DFT results

formula; symmetry; system; functional; remark; result; expt.
rutile VO₂; P4₂/mnm; -; HSEsol; -; highest spin magnetic moment among all atomic sites 0.844 μB; -
CsVO₂; Cmce; -; PBE+U; -; highest spin magnetic moment among all atomic sites 1.900 μB; -
B1 GdN; -; -; HSE06 hybrid DFT; -; highest spin magnetic moment among all atomic sites 6.876 μB; GdN (Fm-3m): ordered moment 7 μB (film, 79.4 nm, for Gd, SQUID saturation magnetisation)
Mn₂SeTe; P2/m; uniaxial [001] strain of +3%, laterally clamped; PBEsol+U; -; highest spin magnetic moment among all atomic sites 4.561 μB; -
KFeSe2; C2/c; +1% biaxial strain in the (001) plane; r2SCAN meta-GGA; -; "highest spin magnetic moment among all atomic sites 3.340 μB; elastic strain energy 0.626 meV/atom; average of the two in-plane principal stresses (tension taken as positive) 0.342 GPa"; unstrained KFeSe2 (C2/c): ordered moment 3 μB (powder, for Fe, neutron diffraction)
AgTl₂CoF₆; C2/m; -; PBE+U; -; highest spin magnetic moment among all atomic sites 2.520 μB; -
RbTl₂CrO₃; Pnma; -; r2SCAN meta-GGA; -; highest spin magnetic moment among all atomic sites 2.780 μB; -
CaVS₃; P4mm; ferromagnetic (001) planes stacked antiferromagnetically; DFT (PBE); -; highest spin magnetic moment among all atomic sites 1.000 μB; -
Mn2PI; Cm; -; HSE06 hybrid DFT; -; highest spin magnetic moment among all atomic sites 4.196 μB; -
Na₂MnZnBi₂; P4̄m2; -; DFT (PBE); -; highest spin magnetic moment among all atomic sites 3.898 μB; -
MnSb2F12; -; sheet, +1.5% uniaxial strain in its plane, at right angles to a shortest lattice vector, other dimensions held; r2SCAN meta-GGA; -; "highest spin magnetic moment among all atomic sites 4.262 μB; elastic strain energy 0.376 meV/atom; uniaxial stress as force per unit width (positive for tension) 0.480 N/m"; -
Na₃Fe₂O₄; Cmcm; -; PBE+U; -; highest spin magnetic moment among all atomic sites 3.700 μB; -
Ta₃VSe₈; -; atomically thin sheet; r2SCAN meta-GGA; doubtful; highest spin magnetic moment among all atomic sites 1.133 μB; -
orthorhombic CrVO₄; Cmcm; +2.4% (010) biaxial strain; r2SCAN+rVV10; not the ground state; highest spin magnetic moment among all atomic sites 2.800 μB; unstrained CrVO4 (CrVO4 type, Cmcm): ordered moment 2.1 μB (for Cr, neutron diffraction)
Zr2WVSe8; -; sheet; HSE06 hybrid DFT; -; highest spin magnetic moment among all atomic sites 1.846 μB; -
Na₅MnO₄; Pmn2₁; -; PBE+U; -; highest spin magnetic moment among all atomic sites 3.760 μB; -
H₂CuSiO₄; Pm; -; DFT (PBE); -; highest spin magnetic moment among all atomic sites 0.742 μB; -
Hf3Zr6W4Ni; P63/mmc; -; DFT (PBE); -; highest spin magnetic moment among all atomic sites 0.000 μB; -
MgCoO₂; P3m1; using the MgMnO₂ cell parameters; WC; -; highest spin magnetic moment among all atomic sites 2.407 μB; -
MnCr₂O₄; F4̄3m; -; DFT (PBEsol); -; highest spin magnetic moment among all atomic sites 4.312 μB; -
γ′-Fe₄C; -; ferromagnetic (111) planes stacked antiferromagnetically; DFT (PBE); -; "highest spin magnetic moment among all atomic sites 2.962 μB; energy relative to the ferromagnetically initialized state 114.4 meV per Fe atom"; -
Mn₂OSe; P4̄m2; +2% (001) biaxial strain, out-of-plane dimension fixed; DFT (PBEsol); -; "highest spin magnetic moment among all atomic sites 3.379 μB; elastic strain energy 7.557 meV/atom; average of the two in-plane principal stresses (tension taken as positive) 3.758 GPa"; -
TiNbO₄; P4̄m2; under 1.5 GPa; HSE06 hybrid DFT; -; highest spin magnetic moment among all atomic sites 0.581 μB; -
AgFeF₄; Cmmm; [100] axis strained uniaxially by -0.5%; PBE+U; -; "highest spin magnetic moment among all atomic sites 4.277 μB; elastic strain energy 0.118 meV/atom; uniaxial stress (tension positive) -0.426 GPa"; -
MnSe; Fm3̄m; -; HSE06 hybrid DFT; not the ground state; highest spin magnetic moment among all atomic sites 4.509 μB; -
VSe₂; -; atomically thin sheet, biaxial strain ε_∥ = -1%; rSCAN; -; "highest spin magnetic moment among all atomic sites 1.069 μB; elastic strain energy 2.750 meV/atom; average in-plane stress (tensile positive) -1.252 N/m"; -
MnZnSe2; P3m1; -; PBE0; -; highest spin magnetic moment among all atomic sites 4.492 μB; -
tolbachite (CuCl₂); -; -; PBE+D2; -; highest spin magnetic moment among all atomic sites 0.471 μB; ordered moment 0.5 μB (for Cu, at 2 K, by neutron diffraction, on a powder)
Cd₂VO₄; P4₃22; -; r2SCAN meta-GGA; -; highest spin magnetic moment among all atomic sites 1.000 μB; -
maricite-type MgAgVO₄; -; -; r2SCAN meta-GGA; -; highest spin magnetic moment among all atomic sites 0.000 μB; -
Li₂MnF₄; Cmmm; -2% (001) biaxial strain; DFT (PBEsol); -; "highest spin magnetic moment among all atomic sites 4.547 μB; elastic strain energy 3.202 meV/atom; average of the two in-plane principal stresses (tension taken as positive) -1.835 GPa"; -
MnZn₂Te₃; Imm2; -; DFT (PBE); not the ground state; "highest spin magnetic moment among all atomic sites 4.233 μB; harmonic average of the effective mass of holes over crystal directions 0.187 m0"; -